Simulation summary

1. tetragonal Cs$_2$Sr$_2$BrCl$_5$ [I4/mmm, no. 139]: SevenNet-0 (machine-learned potential) lowest optical phonon at the zone centre (negative if imaginary) -46.60 cm⁻¹
2. rhombohedral Zr$_3$Ge$_3$N$_8$ [R3, no. 146]: PET-OMat-S (machine-learned potential) volume 13 Å³/atom
3. hexagonal ordered MoSe$_{0.5}$Te$_{1.5}$ [P$\bar{6}$m2, no. 187], -1% biaxial strain in the (0001) plane: LDA (remark: doubtful) hole mass (harmonic mean over directions) 1.786 m_e
4. B2 TiCu [Pm$\bar{3}$m, no. 221], started as CsCl type: PBEsol (remark: doubtful) density of states within about 0.2 eV of the Fermi level 1.938 states/eV per atom
5. hexagonal ZnS [P6$_3$/mmc, no. 194]: PET-MAD-S 1.6 (machine-learned potential) volume 16 Å³/atom; vs experimental value: ZnS (8-layer polytype, P63mc): volume 19.71 Å³/atom (diffraction)
6. trigonal Pb$_6$S$_5$Se [P$\bar{3}$m1, no. 164]: LDA (remark: doubtful) hole mass (harmonic mean over directions) 0.122 m_e
7. trigonal GaAlNSb [P3m1, no. 156]: vdW-DF-cx volume 19 Å³/atom
8. orthorhombic TiPdSi$_2$ [Pmc2$_1$, no. 26], +2% biaxial strain in the (010) plane: PBE volume 15 Å³/atom
9. rhombohedral CoGe [R$\bar{3}$m, no. 166]: LDA (VWN) net magnetic moment 0.0 μB/atom
10. Hf$_4$S$_3$Te$_3$Se$_2$, 2D sheet, -1% biaxial strain in its plane: HSE06 (remark: doubtful: the step to a band edge, which was taken from another method's bands, may not hold here) work function 4.9 eV
11. Sr2LaRuO6 [No. 148], +3% biaxial strain in the (11-20) plane, other dimensions held: PBE (remark: doubtful) hole mass (harmonic mean over directions) 3.295 m_e
12. hexagonal MnRhGe [P$\bar{6}$2m, no. 189], -1% uniaxial strain along [1-100]: SevenNet-l3i5 (machine-learned potential) energy relative to the unstrained cell 0.527 meV/atom, uniaxial stress, positive in tension -1.138 GPa
13. rhombohedral Si$_2$C$_3$ [R3m, no. 160]: r²SCAN+rVV10 density of states within about 0.2 eV of the Fermi level 0.140 states/eV per atom
14. monoclinic Bi$_2$Sc$_2$Se$_3$Te$_3$ [Cm, no. 8], at 1.5 GPa: MACE-MPA-0+D3(BJ) (machine-learned potential) volume 26 Å³/atom
15. monoclinic Mg$_3$CdZn$_4$O$_8$ [Pm, no. 6]: PBE+D4 mean electron effective mass 0.20 m_e
16. Pb2ZrSnO6 [I4mm], -0.5% biaxial strain in the (001) plane: r²SCAN+rVV10 theoretical band gap 2.8 eV